Calculated properties

GaAlF4 [P4/mmm]; r2SCAN+rVV10; magnetic moment 0.00 μB per atom
KAuF<sub>6</sub> [No. 148]; r²SCAN; volume 14.6 Å³ per atom; vs experimental value: KAuF6 (R-3m): volume 14.83 Å³/atom (diffraction)
Ba<sub>2</sub>OTe [No. 129]; HSE; calculated band gap 2.61 eV; vs experimental value: optical gap 2.93 eV (for light polarised perpendicular to c, at an unstated temperature, by optical absorption, on a thin flake of a single crystal)
KCuThTe<sub>3</sub> [No. 63]; r²SCAN; magnetic moment 0.00 μB per atom
Tl<sub>2</sub>ZnGeTe<sub>4</sub> [No. 121]; r2SCAN, of the electrons alone, at long wavelengths; birefringence 0.149; refractive index 3.550
LiGeBO4 [I-4]; r²SCAN; electronic permittivity 2.88
PbY<sub>2</sub>Th<sub>2</sub>O<sub>6</sub> [No. 139]; r²SCAN; volume 17.6 Å³ per atom
Sr<sub>2</sub>ScPd<sub>7</sub>P<sub>3</sub> [No. 119]; r²SCAN; volume 17.9 Å³ per atom
GeBrF5 [C2/c]; r2SCAN+rVV10; field gradient Vzz at Br 177.89 10²¹ V/m²; asymmetry η of the gradient at Br 0.01; quadrupole resonance frequency of ⁷⁹Br 663.92 MHz; quadrupole coupling of ⁷⁹Br 1327.8 MHz
Na<sub>4</sub>SbH [No. 36]; r2SCAN with independent particles and r2SCAN's gap, where absorption reaches 1 per μm (remark: by direct transitions alone, 0.33 eV above the indirect gap); photon energy at which absorption reaches 1 per μm 1.88 eV
Mo2O6·H2O [R3]; r²SCAN; calculated least direct gap 3.09 eV
ordered Zr<sub>0.5</sub>Ti<sub>0.5</sub>O<sub>2</sub> [No. 13]; r²SCAN; electronic permittivity 5.66; lowest optical vibration at Γ 140 cm⁻¹; highest vibration at Γ, with the longitudinal shift 830 cm⁻¹; mean frequency of the polar vibrations 229 cm⁻¹